{"formula": "CaMn₂O₄", "sg": "Pbcm", "xc": "PBE+D3", "remark": "in its own antiferromagnetic order", "magnetic moment per atom [μ_B/atom]": 0.00}
{"formula": "YbVO4", "sg": "I41/amd", "experimental value": "volume = 12.87 Å³/atom (diffraction)", "xc": "revPBE+D3", "cell volume per atom [Å³ per atom]": 13.1}
{"formula": "ThOSe", "sg": "P4/nmm", "experimental value": "a = 4.018, c = 7.02 Å (100 K, diffraction)", "xc": "optB86b-vdW", "unit cell dimension a [angstrom]": 4.025, "unit-cell parameter c [angstrom]": 7.051}
{"formula": "SrFe2As2", "sg": "I4/mmm", "xc": "revPBE", "ΔHf [eV/atom]": -0.52}
{"formula": "BeSO₄", "sg": "I4̄", "experimental value": "formation enthalpy = -288.05 kcal/mol (α, 298 K)", "xc": "BEEF-vdW", "ΔHf [eV/atom]": -1.79}
{"formula": "L12 Ni₃Al", "experimental value": "a = 3.57 Å (L1_2 (γ'), 298 K, stoichiometric)", "xc": "r2SCAN+rVV10", "unit cell dimension a [angstrom]": 3.516}
{"formula": "WB₄", "sg": "P6₃/mmc", "experimental value": "WB4 (hexagonal hP10, P63/mmc): bulk modulus = 262.5 GPa (single crystal, 295 K, single-crystal X-ray diffraction under pressure to 54 GPa)", "xc": "PET-MAD, Reuss's bound at 300 K, on a structure that the potential relaxed and DFT didn't", "bulk elastic modulus [GPa]": 285}
{"formula": "alpha-NiS", "sg": "P6₃/mmc", "experimental value": "a = 3.42, c = 5.3 Å (β, B8)", "xc": "DFT-PBE", "unit cell dimension a [angstrom]": 3.450, "unit-cell parameter c [angstrom]": 5.190}
{"formula": "C15 Laves phase CeIr₂", "xc": "DFT (r2SCAN)", "magnetic moment per atom [μ_B/atom]": 0.13}
{"formula": "demicheleite-(I) (BiSI)", "experimental value": "volume = 29.62 Å³/atom (diffraction)", "xc": "LAK", "cell volume per atom [Å³ per atom]": 34.7}
{"formula": "CeIn₃", "sg": "Pm3̄m", "experimental value": "ordered moment = 0.5 μB (cubic AuCu3 type, for Ce, neutron diffraction)", "xc": "DFT-PBEsol", "Ce spin moment [μB]": 0.66}
{"formula": "α-Mg₃Sb₂", "case": "on the r2SCAN+rVV10 structure", "xc": "G0W0@r2SCAN, plus r2SCAN's shift by spin-orbit coupling", "calculated direct band gap [eV]": 1.99}
{"formula": "wurtzite-derived ZnSiN₂", "experimental value": "a = 5.246, b = 6.28, c = 5.022 Å (powder XRD, on the paper's own axes)", "xc": "r2SCAN0", "unit cell dimension a [angstrom]": 5.214, "lattice parameter b [angstrom]": 6.237, "unit-cell parameter c [angstrom]": 4.994}
{"formula": "Cu3Au-type ScPt₃", "experimental value": "volume = 15.50 Å³/atom (diffraction)", "xc": "hybrid DFT (HSE06)", "cell volume per atom [Å³ per atom]": 15.6}
{"formula": "CaFe₄Sb₁₂", "sg": "Im3̄", "experimental value": "a = 9.162 Å (filled skutterudite)", "xc": "BLYP", "unit cell dimension a [angstrom]": 9.433}
{"formula": "K₂Hg(CN)₄", "sg": "Fd3̄m", "xc": "r2SCAN0", "calculated VBM–CBM gap [eV]": 8.54}